Computed values

Sr2LaCu4 (#166) / r2SCAN meta-GGA / density: 5.06 g/cm³ / energy above competing phases: 4 meV/atom / cohesive energy: 3.42 eV/atom / states at Fermi level: 0.71 per eV per atom
MoGaAl4 (#20) / a learned potential, on a structure that the potential relaxed and DFT didn't / volume by a learned potential, on a structure that it relaxed and DFT didn't: 15.22 Å³ per atom / formation energy by a learned potential, on a structure that it relaxed and DFT didn't: -0.228 eV per atom / energy above rivals by a learned potential, on a structure that it relaxed and DFT didn't: 7 meV per atom
La2ThTe3 (#71) / r²SCAN+rVV10 / density: 7.54 g/cm³ / energy above competing phases: 45 meV/atom / cohesive energy: 5.34 eV/atom / states at Fermi level: 0.76 per eV per atom
Al10Ga26N36 doped with beryllium / VASP (PBE+U) / level above the valence edge: 0.6793 eV / log10 of the hole capture coefficient: -4.35 cm³/s / DLTS peak temperature: 264 K / luminescence energy: 2.12 eV
MgZn2N2 (Pmma) / r2SCAN meta-GGA / density: 5.15 g/cm³ / cohesive energy: 3.15 eV/atom
Rh3Pd/Ru(0001) under −0.8% strain / RPBE with the computational hydrogen electrode / overpotential of oxygen reduction: 1.24 V
AgAlP2S6 (#5) / HSE06 hybrid DFT / calculated least direct gap: 3.09 eV
Na3TaCl2F6 (#4) / r²SCAN+rVV10 / energy of formation: -3.00 eV per atom
Ba4IrPt3 (P-3m1), (0001) surface / r2SCAN meta-GGA / work function: 2.75 eV
LaZrGe (#139), (001) face / PET-MAD, on a structure that it relaxed and DFT didn't / adsorption energy of N by a learned potential, which relaxed the structure: -0.74 eV
BiCdO2Cl (#11) / HSE06 hybrid DFT / calculated least direct gap: 4.29 eV
4H polytype of SiC containing 10^16.7 B dopant atoms/cm³ after growth at 1550 °C in a 10^−1 bar hydrogen ambient with anion share 1 / our DFT code (r²SCAN) (remark: hydrogen from H2 or its compound with the anion, whichever gives it the lower chemical potential) / log10 of the holes per cm³: 16.48 / log10 of the solubility per cm³: 18.88 / supersaturation: -1.06 eV
HoCuPb (#186), (10-12) face / r2SCAN meta-GGA (remark: on the Cu side of (10−12), nearest to Cu) / energy of CH4's fragments side by side in r2SCAN: -1.08 eV
LaGaSb2 (C2221) / r2SCAN meta-GGA / net moment: 0.00 μB per atom
Y2Zr4Mo9Re3 (#164), (0001) face / DFT (PBE) / surface energy: 2.05 J/m²
D023-ZrGa3 (#139) / DFT (PBE) / net moment: 0.00 μB per atom
ThTeF2 (#51) / r²SCAN+D4 / density: 7.12 g/cm³
As in Si(001) (strain +0.5%, Δμ_Ga = −0.28 eV) / VASP (PBE) / surface energy: 1.10 J/m² / clearing potential: -0.572 eV / distance to a phase boundary: 0.29 eV / segregation energy: -0.731 eV
Co2P-type MnFeP / r2SCAN meta-GGA / net moment: 1.33 μB per atom
MgSn2O5 (Cmcm) / r²SCAN+rVV10 / energy of formation: -2.15 eV per atom
MgMoO3 (#12) / r2SCAN meta-GGA / bulk modulus: 123 GPa
rock-salt BaTe (Fm-3m) / r²SCAN+rVV10 / volume: 43.2 Å³ per atom [observed: volume 42.62 Å³/atom (diffraction)]
ZrPt5P (#123) / r2SCAN meta-GGA / net moment: 0.00 μB per atom
Ra3Sc2O6 (#7) / r2SCAN meta-GGA / density: 7.01 g/cm³ / energy above competing phases: 32 meV/atom / cohesive energy: 5.85 eV/atom
KNiAs (#62) / r2SCAN meta-GGA (remark: the magnetic order is undecided) / net moment: 0.10 μB per atom
SrAl2S4 (#82) / HSE06 hybrid DFT / calculated least direct gap: 5.02 eV
Σ7(21-30) GB in Ti with two segregated Be solutes / VASP (PBEsol) / boundary energy: 0.149 J/m² / work of separation: 3.96 J/m² / segregation energy: -0.440 eV per solute
HfCu2Si2 (#139), H_i defect / r2SCAN meta-GGA / binding energy of one added H atom: -1.50 eV / volume that one added H atom takes up: 5.0 Å³ / change of the cell's net moment with one H atom added: 0.00 μB
Te3I (C2/m) / rev-vdW-DF2 / calculated band gap: 0.00 eV
CaF2-type UN2 / r²SCAN+rVV10 / net moment: 0.00 μB per atom
W3ReGeAs5 (#8), (100) face / RPBE / adsorption energy of H by RPBE: -0.45 eV / adsorption energy of S by RPBE: -1.20 eV / adsorption energy of H less that of S by RPBE: 0.76 eV
TlPd2Se3 (R-3m) / DFT (PBEsol) / energy of formation: -0.38 eV per atom